First-principles data

AuIrRhZn₃Zr₃ (space group P3), aluminum dopant on a zinc site, substituted fraction x = 1/9 / r2SCAN / density of states within about 0.4 eV of the Fermi level: 0.570 states/eV per atom
AlB₄Ga₃N₈ (space group P3m1), silicon dopant on a boron site (site 2 of 4), dopant: Si, 8.33% / revTPSS (remark: doubtful: the moment doesn't fit the electron count, so bands are partly filled on this k-mesh) / net spin moment of the cell: 0.573 μB / largest spin moment on one atom: 0.037 μB
MoNb₃Ru₂ (space group P4/mmm), neutral vacancy on the ruthenium sublattice, 24 atoms per supercell / rMS-RPBEl / density of states within about 0.4 eV of the Fermi level: 0.686 states/eV per atom
Au₄InSi₃Sr₂ (space group P4̄m2), neutral vacancy on the silicon sublattice (4-fold site), 30 atoms per supercell / PBEsol / density of states within about 0.4 eV of the Fermi level: 0.443 states/eV per atom
strontium stannate (space group Imma), tungsten dopant on a tin site, substituted fraction x = 1/6 / B3LYP (remark: doubtful: differences from other cells or methods may come from unequal k-meshes, smearings or other settings) / largest spin moment on one atom: 1.063 μB
n = 2 Ruddlesden–Popper O₇Sr₃Ti₂, rhenium dopant on a strontium site (9-fold site), substituted fraction x = 1/12 / mBEEF (remark: doubtful: it includes the strain energy of another functional's geometry) / substitution energy: 9.12 eV
CdHgMg₂Se₄(112̄0) (space group P3m1), 6.4-Å-thick slab / PBEsol / electron affinity: 3.96 eV
W2Mo2Co (space group Cm), (010) surface, 7.8 Å film / PBEsol+DMFT / calculated band gap: 0.00 eV
Ca₂Ir₃RuSi₄ (space group P4̄m2) / r2SCAN / lattice constant a: 4.155 Å / lattice constant c: 9.707 Å
Cl₂LiRb(1 0 0) (space group P4/nmm), 4.7-Å-thick slab / HSE06 / calculated smallest direct gap: 6.218 eV
CrRu3 (space group P-6m2), (11-20) surface, 4.0 Å film / HSE06 / calculated band gap: 0.00 eV
1T-platinum disulfide, lead dopant on a platinum site, substituted fraction x = 1/9 / HSE06 / calculated widest gap near the Fermi level: 1.408 eV / calculated gap between filled and empty levels: 1.408 eV; vs measured: undoped PtS2 (P-3m1): band gap = 0.95 eV (layer-type structure)
NaO₅PTe (space group P1̄), fluorine dopant on an oxygen site (site 5 of 5), substituted fraction x = 1/20 / HSE06 / calculated widest gap near the Fermi level: 2.115 eV / calculated gap between filled and empty levels: 1.578 eV / net spin moment of the cell: 1 μB / largest spin moment on one atom: 0.189 μB; vs measured: undoped NaO5PTe (P-1): band gap = 3.83 eV (powder, 298 K, UV-vis-NIR diffuse reflectance)
Cd₂IP₃ (space group C2/c) / HSE06 / lattice constant a: 8.315 Å / lattice constant b: 9.356 Å / lattice constant c: 7.575 Å / density: 5.080 g/cm³ / mean distance to the nearest neighbour: 2.468 Å / β of the conventional cell: 99.42 °; vs measured: a = 8.243, b = 9.334, c = 7.516 Å (on the paper's own axes)
Y3RuO7 (space group C2221) / PBEsol+DMFT (remark: not the ground state) / largest lasting moment of a d shell in the paramagnet: 2.410 μB / largest instantaneous moment of a d shell: 2.716 μB
Al₅InPt₄ (space group Cm) / r2SCAN / density of states within about 0.4 eV of the Fermi level: 0.181 states/eV per atom / energy of mixing from Pt2In3 and Pt2Al3 in the P-3m1 structure: 28.10 meV/atom
MgCd2SnO4 (space group Amm2), neutral Mg interstitial, 32-atom cell / HSE06+D3(BJ) / calculated gap between filled and empty levels: 0.000 eV / net spin moment of the cell: 0.000 μB / largest spin moment on one atom: 0.000 μB
Nb₄Ta (space group I4/m) / r2SCAN / lattice constant a: 7.393 Å / lattice constant c: 3.297 Å
WO3 (space group P-421m), Re substituting for W, 1 in 8 / r2SCAN (remark: doubtful) / net spin moment of the cell: 0.333 μB / largest spin moment on one atom: 0.060 μB
Br₆CaPb₂, 2D sheet / PBEsol / electron affinity: 3.84 eV
Al₄CuO₈Zn (space group F4̄3m) / TASK / calculated band gap: 0.00 eV
magnesium orthovanadate (space group Cmce), silver dopant on a magnesium site (site 2 of 2), substituted fraction x = 1/6 / PBEsol / calculated widest gap near the Fermi level: 1.893 eV / calculated gap between filled and empty levels: 0.112 eV; vs measured: undoped Mg3V2O8 (Cmce): optical gap = 3.85 eV (fundamental absorption boundary, optical absorption)
AsPS₈Sc₂ (space group P1) / vdW-DF2 / energy of formation: -0.96 eV/atom
Al₈Ir₅Pt₂Rh (space group Fmmm) / HSE06 / calculated band gap: 0.00 eV